Calculations on AgNiO2 (C2/c) with DFT-PBEsol yield a density of states within about 0.2 eV of the Fermi level of 0.366 states/eV per atom, a spin polarisation near the Fermi level of 38.95 % and a largest spin moment on one atom of 0.632 μB. In experiments on AgNiO2 (2H hexagonal, charge-ordered sqrt3 x sqrt3 cell, P6322), the ordered moment is 1.522 μB (for Ni, 4 K, neutron powder diffraction). With WC, we obtain for CoPt₃ (110) (P4/mmm, tetragonal) (7.7 Å film) (remark: doubtful) a density of states within about 0.2 eV of the Fermi level of 1.224 states/eV per atom. Calculations on Ta₆Mo₅Co (001) (Immm, orthorhombic) (13.5 Å film) with DFT-PBEsol yield a density of states within about 0.2 eV of the Fermi level of 0.841 states/eV per atom. With DFT-r2SCAN, we obtain for SrMg₂Au (110) (Cmcm, orthorhombic) (4.1 Å film) a density of states within about 0.2 eV of the Fermi level of 0.560 states/eV per atom.